First-principles data

[HSE] ScY₂P (space group R-3m): D(E) averaged from about 0.2 eV below to about 0.2 eV above EF = 1.007 states/eV per atom, mean Fermi speed = 2.336 10⁵ m/s
[r2SCAN+rVV10] TiNbMoZn (space group P4mm): formation energy = -0.16 eV per atom
[LAK] L12 TiPd₃, -1.5% [111] uniaxial strain: atomic volume = 15.6 Å³ per atom; vs measured: unstrained TiPd3 (Pm-3m): volume = 13.94 Å³/atom (diffraction)
[PET-MAD-S 1.6 (machine-learned potential)] Al₃AsSb₂ (space group Imm2): Debye temperature ΘD from the average sound velocity = 307.1 K
[HSE] Nb (space group Fddd), at 9 GPa: minimum optical phonon frequency ω_min at the Γ point (imaginary modes negative) = 16.74 1/cm
[DFT-LDA] ScInSnAl (space group Pmmm) (remark: doubtful: it includes the strain energy of another functional's geometry): formation energy = -0.36 eV per atom
[WC] HfZrRu₂P₂ (space group P-4m2) (remark: doubtful: it includes the strain energy of another functional's geometry): formation energy = -0.62 eV per atom
[GGA-PBEsol] ordered CuS₀.₅Te₀.₅ (space group P-4m2), under biaxial strain of +2.4% in the (100) plane: D(E) averaged from about 0.2 eV below to about 0.2 eV above EF = 0.630 states/eV per atom, mean Fermi speed = 4.652 10⁵ m/s, intraband plasma frequency ωp (isotropic average) = 4.738 eV, (ρλ)_avg over directions = 12.29 10⁻¹⁶ Ω m², energy difference ΔE with respect to the unstrained lattice = 5.943 meV per atom, half-trace of the in-plane stress tensor (compression negative) = 1.750 GPa
[optB86b-vdW] Nb₄CN₃ (space group Fmm2): calculated energy gap = 0.00 eV
[SOGGA] FePt₂Zn (space group P4/mmm) (remark: without LO-TO splitting): maximum zone-center phonon frequency (no LO-TO splitting) = 269 1/cm
[GGA-PBEsol] ordered Al₀.₇₅Ga₀.₂₅ (space group Pm-3m): calculated energy gap = 0.00 eV
[HSE12s+SOC] Ga₅Al₂P₃Sb₄ (space group R3m), under biaxial strain of -1.5% in the (0001) plane: energy difference ΔE with respect to the unstrained lattice = 5.420 meV per atom, half-trace of the in-plane stress tensor (compression negative) = -2.357 GPa
[r²SCAN] LaCuSi (space group P-6m2): D(E) averaged from about 0.2 eV below to about 0.2 eV above EF = 0.639 states/eV per atom, mean Fermi speed = 2.507 10⁵ m/s, intraband plasma frequency ωp (isotropic average) = 2.625 eV, intraband plasma frequency ωp (E ∥ ab) = 2.961 eV, c-axis unscreened plasma energy = 1.770 eV, (ρλ)_avg over directions = 28.27 10⁻¹⁶ Ω m²
[DFT-LDA] β-GaSe: calculated energy gap = 0.73 eV; vs measured: band gap = 2.09 eV (hexagonal)
[r²SCAN] Ga₂SeTe₂ (space group Imm2), under biaxial strain of +3% in the (001) plane (remark: without LO-TO splitting): maximum zone-center phonon frequency (no LO-TO splitting) = 257 1/cm
[r²SCAN] MgZnSi2As4 (space group I-4): atomic volume = 22.4 Å³ per atom
[MACE-MPA-0 (machine-learned potential)] ScY₂AlN₄ (space group I-4): formation energy = -1.41 eV per atom
[r²SCAN] RuGe₂ (space group C2/m): D(E) averaged from about 0.2 eV below to about 0.2 eV above EF = 0.184 states/eV per atom
[HSE06+D3] CO₂ (space group R-3m), at a pressure of 3 GPa (remark: doubtful: two programs disagree under rVV10): relative volume change = -20.00 %
[GGA-PBEsol] MgCd5S3Se3 (space group P3m1) (remark: without LO-TO splitting): maximum zone-center phonon frequency (no LO-TO splitting) = 314 1/cm
[GFN1-xTB (tight binding)] ordered Ge₀.₆₂₅Si₀.₃₇₅ (space group R3m): minimum optical phonon frequency ω_min at the Γ point (imaginary modes negative) = 48.51 1/cm
[rev-vdW-DF2] GaBP2 (space group R3m): single-crystal elastic constant C13 = 46.04 GPa, single-crystal elastic constant C33 = 269.1 GPa, single-crystal elastic constant C44 = 71.81 GPa, VRH Poisson's ratio = 0.202, HV (empirical estimate) = 11.84 GPa, aggregate compressional wave velocity VP = 7.528 km s⁻¹
[GGA-PBEsol] MgAl₂SeSTe₂ (space group P1): minimum optical phonon frequency ω_min at the Γ point (imaginary modes negative) = 60.66 1/cm, mean high-frequency relative permittivity = 6.388, long-wavelength refractive index n∞ averaged over polarisation directions = 2.527
[r²SCAN] Cd4HgS3Te2 (space group R3m), +2.25% shear strain between [11-20] and [1-100]: minimum optical phonon frequency ω_min at the Γ point (imaginary modes negative) = 19.67 1/cm